DFT results

crystal & symmetry & system & measured & functional & V/N [Å3/atom] \\
\hline
AlNZr3 & Cmcm, no. 63 & - & - & r2SCAN meta-GGA & 17.5 \\
CaO6Pb2Te & C2/c, no. 15 & - & - & r2SCAN meta-GGA & 14.4 \\
Co2Fe3Ga & P4/mmm, no. 123 & - & - & r2SCAN meta-GGA & 11.8 \\
cotunnite PbCl2 & Pnma & - & volume = 25.91 Å³/atom (diffraction) & DFT (PBE) & 28.2 \\
U3Si2C2 & I4/mmm & - & - & r2SCAN meta-GGA & 16.9 \\
Cl6Mn2Rb & I-4m2, no. 119 & - & - & r2SCAN+U & 26.5 \\
Hf3La4O12 & R-3, no. 148 & - & - & DFT (PBE) & 13.9 \\
Cu2NbO8Sr2Y & P4/mmm, no. 123 & - & - & r2SCAN meta-GGA & 12.5 \\
Mg2O5V3 & R3m, no. 160 & - & - & r2SCAN+U & 9.8 \\
CuEuNi4 & P6/mmm, no. 191 & - & - & r2SCAN meta-GGA & 13.9 \\
GdTiTaO6 & P312 & - & - & r2SCAN meta-GGA & 12.7 \\
HgPd2F6 & P21/m & - & - & r2SCAN meta-GGA & 15.4 \\
La2MnO6Pt & P2_1/c, no. 14 & - & - & r2SCAN+U & 12.9 \\
B6Ti2V & P6/mmm, no. 191 & - & - & r2SCAN meta-GGA & 8.2 \\
BNa3O3 & Pmmn, no. 59 & - & BNa3O3 (P21/c): volume = 12.18 Å³/atom (diffraction) & r2SCAN meta-GGA & 12.0 \\
B2CoNi2 & C2/m, no. 12 & - & - & r2SCAN meta-GGA & 8.4 \\
ThVH4 & I41/amd & - & - & r2SCAN meta-GGA & 10.2 \\
VSiB & Cmcm & - & - & DFT (PBE) & 10.1 \\
HgO2Sr & R-3m, no. 166 & - & HgO2Sr (P3221): volume = 20.14 Å³/atom (diffraction) & r2SCAN meta-GGA & 20.2 \\
K2HgFe2O5 & P2/c & - & - & r2SCAN+U & 17.3 \\
Al2Lu2O7Sr & I4/mmm, no. 139 & - & - & r2SCAN meta-GGA & 10.8 \\
KLaAl4Si4 & P-3m1 & - & - & r2SCAN meta-GGA & 23.1 \\
Ir2OsRe & Cmcm, no. 63 & no spin & - & DFT (PBE) & 14.4 \\
CuHMnNi6 & F-43m, no. 216 & - & - & r2SCAN meta-GGA & 10.0 \\